DFT results

[DFT (LDA)] Si2CGe in P-4m2, +2% biaxial strain in the (001) plane: density of states within about 0.2 eV of the Fermi energy = 0.149 states/eV per atom, energy relative to the unstrained structure = 6.882 meV/atom, average in-plane stress (σ_xx + σ_yy)/2 (tensile > 0) = 3.484 GPa
[PET-OMat-S+D3(BJ) (machine-learned potential)] KLaO₆Ti₂ in P4/mmm, #123, -2.4% (001) biaxial strain: energy relative to the unstrained structure = 15.04 meV/atom, average in-plane stress (σ_xx + σ_yy)/2 (tensile > 0) = -8.667 GPa
[DFT-PBE] Ge5SnN8 in I-4: cell volume per atom = 12.3 Å^3/atom
[DFT (LDA)] zinc blende aluminium phosphide in F4̄3m, #216, [110] axis strained uniaxially by -4.5% (remark: without LO-TO splitting): highest-frequency Γ mode without LO–TO splitting = 461 cm-1; vs lab value: unstrained AlP (zincblende, F-43m): zone-centre TO phonon = 54.5 meV
[r2SCAN+rVV10] AlAuSSe in Pmm2, #25: calculated minimum vertical band gap = 0.198 eV
[DFT (LDA)] CoNiO2 in P2/m, -2.4% biaxial strain in the (001) plane: largest on-site spin moment = 2.198 Bohr magnetons, energy relative to the unstrained structure = 14.40 meV/atom, average in-plane stress (σ_xx + σ_yy)/2 (tensile > 0) = -12.04 GPa
[DFT-PBE] Ge₄Ni₂PdPt in Pm, #6, (001)-plane biaxial strain: +2%, cell clamped out of plane: density of states within about 0.2 eV of the Fermi energy = 0.324 states/eV per atom, energy relative to the unstrained structure = 10.90 meV/atom, average in-plane stress (σ_xx + σ_yy)/2 (tensile > 0) = 5.313 GPa
[DFT-PBE] AsBaNi in P2₁3, #198: largest on-site spin moment = 0.000 Bohr magnetons
[PBE+D3(BJ)] VReSe4 in P-6m2: cell volume per atom = 19.0 Å^3/atom
[rev-vdW-DF2] AuF₂H₂Sc in R3m, #160: cell volume per atom = 13.6 Å^3/atom
[PET-MAD-S 1.6 (machine-learned potential)] WMoN2 in C2/m: softest optical mode frequency at q = 0 (negative if unstable) = 103.8 cm-1
[DFT-PBE] NbO₁₀Ta₃ in Pm, #6, [001] axis strained uniaxially by +1%: longest O–neighbour distance in the first coordination sphere = 2.231 Å, strain averaged over the two transverse directions = -0.290 %
[PBE+U] CrFe₄Li₃O₈ in C2/m, #12: magnetization M = 0.06 μB per atom
[HSE06@PBE] 3C-carborundum, +4.5% (001) biaxial strain: calculated minimum vertical band gap = 5.591 eV; vs lab value: unstrained SiC (3C, F-43m): smallest direct gap = 6.0 eV (298 K)
[DFT-PBEsol] cubic lanthanum orthoferrite (remark: doubtful): largest on-site spin moment = 2.243 Bohr magnetons; vs lab value: LaFeO3 (orthorhombic perovskite, Pnma): ordered moment = 3.9 μB (for Fe)
[DFT (LDA)] SnCuO2 in P4/nmm (remark: without LO-TO splitting): highest-frequency Γ mode without LO–TO splitting = 581 cm-1
[DFT-PBEsol] MoO₆TeZn, ultrathin sheet: electron affinity (EA) = 4.83 eV
[GFN1-xTB (tight binding)] α-elemental tin in Fd3̄m, #227: Hill-averaged shear modulus G_H = 17.12 GPa, Hill Young's modulus E_H = 46.81 GPa, stiffness matrix element C11 = 74.52 GPa, stiffness matrix element C12 = 50.67 GPa, stiffness matrix element C44 = 21.82 GPa, ν (Hill average) = 0.367; vs lab value: C11 = 69 GPa (semiconducting form), C12 = 29.3 GPa (inelastic neutron scattering), C44 = 36.2 GPa (gray tin); Sn (I41/amd): shear modulus = 19 GPa (single crystal), Young's modulus = 55 GPa (298 K); Sn (tetragonal, I41/amd): Poisson's ratio = 0.33 (298 K)
[PET-MAD-S 1.6+D3(BJ) (machine-learned potential)] In₃S₂SbSe₄ in Cm, #8: Hill-averaged shear modulus G_H = 11.37 GPa, Hill Young's modulus E_H = 30.41 GPa, ν (Hill average) = 0.337
[DFT (LDA)] Nb₂SSe₇W₂ in P3m1, #156 (remark: doubtful: it includes the strain energy of another functional's geometry): formation energy from the elements = -0.75 eV/atom
[DFT-PBEsol] BaSrTi₂O₆ (BST 50/50) in Imm2, #44, -1.5% (001) biaxial strain: calculated minimum vertical band gap = 2.014 eV; vs lab value: BaSrTi2O6 (alloy, Pm-3m): smallest direct gap = 3.96 eV (film, optical transmittance)
[DFT-PBE] orthorhombic LaScO3 in Pnma, +2% biaxial strain in the (001) plane, other dimensions held: CBM effective mass = 1.33 m₀
[DFT-PBE] GeN₈Si₅ in I4̄, #82: cell volume per atom = 10.1 Å^3/atom
[DFT (LDA)] 1T-hafnium(IV) selenide in P3̄m1, #164, [112̄0] axis strained uniaxially by -1%: softest optical mode frequency at q = 0 (negative if unstable) = 97.70 cm-1
[PET-MAD-S 1.6 (machine-learned potential)] FMg₂MoP₂ in P6̄m2, #187: K_0 = 88 GPa
[SevenNet-l3i5+D3(BJ) (machine-learned potential)] O₆PbSrTi₂ in I4̄2m, #121, [001] axis strained uniaxially by +3%: energy relative to the unstrained structure = 7.224 meV/atom, uniaxial normal stress (compression negative) = 6.166 GPa
[DFT-PBE] CuPt-ordered AsGa₂P in R3m, #160, R3m site ordering, fraction of unlike pairs = 50%: cell volume per atom = 22.3 Å^3/atom
[DFT-PBE] AuHgLu₆ in Pm3̄, #200: cell volume per atom = 25.5 Å^3/atom
[DFT-PBEsol] NaPb in P4/mmm, #123: softest optical mode frequency at q = 0 (negative if unstable) = 114.7 cm-1
[PET-MAD-S 1.6 (machine-learned potential)] AlGa₃In₄N₇P in Pm, #6, +3% (001) biaxial strain: energy relative to the unstrained structure = 18.03 meV/atom, average in-plane stress (σ_xx + σ_yy)/2 (tensile > 0) = 6.615 GPa
[PBE+U] As₂O₇V₂ in P2₁/c, #14: cell volume per atom = 12.9 Å^3/atom
[DFT-r2SCAN] Ru4GeSi3 in R3, -3% biaxial strain in the (0001) plane: unit-cell edge length a = 6.484 Å, c lattice constant = 8.466 Å, density = 9.068 g/cm3, mean nearest-neighbour (NN) spacing = 2.374 Å, shortest Ge nearest-neighbour distance = 2.466 Å, longest Ge–neighbour distance in the first coordination sphere = 2.936 Å